| Crystal | Symmetry | Case | Theory | Remark | Result | lab value |
|---|---|---|---|---|---|---|
| Pb₂GaTaO₆ | No. 146 | - | r²SCAN | with spin-orbit coupling | energy above competing phases 59 meV/atom | - |
| NaLa₄GaS₈ | No. 82 | - | r2SCAN+rVV10 | - | net moment 0.00 μB/atom | - |
| CaPoO₃ | No. 148 | - | r²SCAN | - | shear modulus 37 GPa; Young's modulus 94 GPa | - |
| Li₂Zn₂GaAlAs₄ | No. 121 | - | r²SCAN | - | volume 19.5 Å³/atom | - |
| AuRh15(BO3)16 | P-1 | - | B3LYP | - | theoretical band gap 1.96 eV | - |
| B2 BaTe | - | - | r2SCAN+rVV10 | - | volume 37.3 Å³/atom | BaTe (Fm-3m): volume = 42.62 Å³/atom (diffraction) |
| LiNiScWO6 | R3 | - | HSE | - | theoretical band gap 4.32 eV | - |
| Sr3B2N4 | Cmmm | - | evGW0 | - | theoretical band gap 3.95 eV | - |
| ScSe₂ | No. 164 | (112̄2) face | r2SCAN+D4 | - | work function 5.46 eV | - |
| Ga₂Al₇ | No. 164 | - | r²SCAN | - | energy of formation 0.04 eV/atom | - |
| Y4ON3 | P4/mmm | - | r²SCAN | - | bulk modulus 169 GPa | - |
| ScHfVMo₃C₆ | No. 188 | (112̄2) face | r²SCAN | - | surface energy 2.36 J/m2 | - |
| Lu3TaV7SiO24 | P1 | - | HSE | - | volume 11.5 Å³/atom | - |
| PbS₂ | No. 140 | (001) face | r2SCAN+rVV10 | - | surface energy 0.48 J/m2 | - |
| NiSn₄ | No. 152 | (101̄1) face, no spin | r²SCAN | - | work function 4.29 eV | - |
| Pd₁₁Ag₂₄As | No. 8 | - | r²SCAN | - | bulk modulus 121 GPa | - |